cubic K2NaAlF6 (space group No. 225), neutral aluminum vacancy (V_Al), 40-atom supercell by LDA => calculated largest energy gap near the Fermi level 5.677 eV, calculated E_LUMO − E_HOMO 0.951 eV
Ru, (11-20) face, 4.1 Å thick film by PBE => D(E) averaged from about 0.2 eV below to about 0.2 eV above E_F 1.485 states/eV per atom
rhombohedral Fe2O3 (space group No. 167), (0001) face, 6.6 Å thick film by r2SCAN+rVV10 => D(E) averaged from about 0.2 eV below to about 0.2 eV above E_F 0.547 states/eV per atom, spin polarization near the Fermi level -43.52 %, maximum local spin moment 3.237 μ_B
orthorhombic SrScSn2Si2 (space group No. 38), (010) face, 8.5 Å thick film by PBEsol => work function φ 3.6 eV
cubic Zr (space group No. 225) by r²SCAN => volume per atom 23 A^3/atom [experimental value: Zr (Im-3m): volume 23.72 Å³/atom (diffraction)]
rhombohedral Ni2H (space group No. 166), (11-20) face, 5.1 Å thick film by PBE => net magnetic moment μ 0.3 μB per atom
Sn2PtS4Se2, phosphorus-on-selenium substitution (P_Se) in a sheet, 1 out of 6 by PBE => substitution energy 1.2 eV
WSeTe, nanosheet by PBEsol (remark: doubtful) => IP 5.3 eV
AlSb, thin film exposing the (110) face, t ≈ 13 Å, outermost Sb atoms replaced with P by r2SCAN+rVV10 => IP 5.1 eV
cubic Fe7Co (space group No. 229), manganese-on-cobalt substitution (Mn_Co), 1 out of 4 by TPSS => D(E) averaged from about 0.4 eV below to about 0.4 eV above E_F 0.804 states/eV per atom, spin polarization near the Fermi level 24.86 %, net μ_spin per cell 68.61 μ_B, maximum local spin moment 2.343 μ_B
orthorhombic PbFCl (space group No. 59), oxygen-on-fluorine substitution (O_F), -2% (100) epitaxial strain, dopant fraction 1/8 by r2SCAN+rVV10 (remark: doubtful: it includes the strain energy of another functional's geometry) => substitution energy 3.6 eV
hexagonal SiSbAsO7 (space group No. 173) by SevenNet-0 (machine-learned potential) => volume per atom 14 A^3/atom